First-principles data

1. B1 Sb2 Sc1 in Pmma: rev-vdW-DF2 N(E) within ~0.2 eV of EF 0.811 states/eV per atom
2. ordered Mg₀.₅Zn₀.₅O in Pmc2₁: revPBE+D3(BJ)+U atomic volume 11.4 Å³/atom
3. Ga1 S3 Sb1 in R3c, pressure: 0.5 GPa: DFT-PBEsol atomic volume 21.4 Å³/atom
4. fluorite-type SrCl2 in Fm-3m: HSE06@PBE calculated bandgap energy 6.46 eV [experiment: band gap = 7.5 eV]
5. face-centered cubic gold, under biaxial strain of -0.8% in the (001) plane: PET-OMAD-S (machine-learned potential) atomic volume 16.9 Å³/atom [experiment: unstrained Au (Fm-3m): volume = 16.96 Å³/atom (diffraction)]
6. thallium titanium selenide TlTi₅Se₈ in C2/m: DFT-PBE shortest Tl–neighbor distance in the first coordination shell 3.488 angstrom, longest Tl–X distance (X = first-shell neighbor) 3.582 angstrom
7. ordered Sn₀.₂₅Si₀.₇₅O₂ in Fmm2: DFT-PBEsol calculated bandgap energy 3.32 eV
8. Pd2CoNiO4 in P2/m, -3% uniaxial strain along [001]: DFT-PBEsol atomic volume 10.2 Å³/atom
9. Ge3 Mn1 Na2 O9 in P6₃/m: PBE+U unit-cell edge length a 6.710 angstrom, cell length c 10.35 angstrom
10. Se1 Te1 Ti1 in R3m: PBE+D3(BJ) density 5.962 g/cc, mean NN distance 2.625 angstrom, unit-cell edge length a 3.549 angstrom, mean Ti-site bond distance (CN = 6) 2.667 angstrom [experiment: Se1 Te1 Ti1 (CdI2 type, P-3m1): density = 5.79 g/cm³ (X-ray diffraction)]
11. SmCo2Ge2 in I4/mmm, -2.4% biaxial strain in the (001) plane, other dimensions held: DFT-PBEsol mean NN distance 2.431 angstrom, shortest Co–neighbor distance in the first coordination shell 2.283 angstrom, longest Co–X distance (X = first-shell neighbor) 2.283 angstrom
12. rock-salt sodium fluoride: DFT (LDA) unit-cell edge length a 4.515 angstrom, density 3.031 g/cc, mean NN distance 2.257 angstrom, shortest interatomic distance involving Na 2.257 angstrom [experiment: a = 4.633 Å (cubic, 298 K, asymmetric X-ray film method), density = 2.78 g/cm³ (villiaumite)]